| Compound | Symmetry | System | Theory | Atomic volume [Å3/atom] | measured |
|---|---|---|---|---|---|
| Br₆Fr₂InTl | Fm-3m, No. 225 | - | r²SCAN+SOC | 39.5 | - |
| CHf₄O₃ | P4/mmm, No. 123 | - | mBEEF | 11.6 | - |
| InSbSn | P6₃mc, No. 186 | -2.4% [0001] uniaxial strain | r²SCAN+D3(BJ) | 29.0 | - |
| CoCu | Pm-3m, No. 221 | - | PET-OMat-S (machine-learned potential) | 11.3 | - |
| In₂ScZn | P4/mmm, No. 123 | - | WC | 19.8 | - |
| Au₄Ba₂GaIn₂Zn | C222, No. 21 | - | r²SCAN+SOC | 24.5 | - |
| CaZrCu2 | P4/mmm | - | AM05 | 19.0 | - |
| Cd₃MgSeTe₃ | Amm2, No. 38 | - | PBEsol+D3 | 31.7 | - |
| CGa₂NSc₄ | P-3m1, No. 164 | - | r2SCAN | 16.4 | - |
| D022 NbPd₃ | - | - | r²SCAN+SOC | 15.3 | volume = 14.90 Å³/atom (diffraction) |
| zinc-blende beryllium sulphide | F-43m, No. 216 | - | PBEsol | 14.1 | - |
| cadmium metavanadate | C2/m, No. 12 | - | PET-OMAD-S (machine-learned potential) | 14.2 | volume = 12.01 Å³/atom (diffraction) |
| CdIn₄O₈Zn | R3m, No. 160 | - | MACE-MPA-0 (machine-learned potential) | 13.8 | - |
| Hf₂NZr | Cmmm, No. 65 | +1.2% [010] uniaxial strain | PBEsol | 17.3 | - |
| BiSbSe₃ | P2₁/m, No. 11 | - | PBEsol | 29.3 | - |
| CaMgSe₂ | P4/mmm, No. 123 | - | optB88-vdW | 23.9 | - |
| In₆PSb₅ | C222, No. 21 | under 1 GPa | r2SCAN | 32.8 | - |
| CuV₅ | Cmmm, No. 65 | - | PET-MAD-S 1.6 (machine-learned potential) | 12.9 | - |
| Al₃Ge₂RhY₃ | P-62m, No. 189 | - | MS2 | 19.5 | - |
| HfNb₅Pd₂ | Immm, No. 71 | biaxially strained by +2% in the (100) plane | r²SCAN+SOC | 17.7 | - |
| CuHfTaZr | I4/mmm, No. 139 | - | HISS | 19.0 | - |
| caesium astatide | Pm-3m, No. 221 | - | r²SCAN+D3(BJ)-ATM | 51.2 | - |
| MgSe₄Zn₃ | P-43m, No. 215 | - | MACE-MPA-0+D3(BJ) (machine-learned potential) | 23.6 | - |
| Mo₂NbTa₃W₆ | Immm, No. 71 | - | HSE06 | 16.3 | - |
| S₂SeSr₃ | P-3m1, No. 164 | - | LDA | 26.9 | - |
| TiCoZn | Cmcm | - | MACE-MPA-0 (machine-learned potential) | 13.6 | - |
| I₆Si₂V | C2/m, No. 12 | - | r²SCAN+rVV10 | 33.5 | - |
| fluorite-type platinum dialuminide | - | - | LDA | 16.7 | volume = 17.20 Å³/atom (diffraction) |
| MoO₄Y | C2/c, No. 15 | - | r2SCAN | 12.2 | - |
| Sc3CoAl3Sn2 | P-62m | - | MACE-MPA-0 (machine-learned potential) | 19.1 | - |
| FePt4 | I4/m | - | r2SCAN | 14.8 | - |
| Sr₃Zn₄ | Immm, No. 71 | - | PET-OMAD-S (machine-learned potential) | 27.7 | - |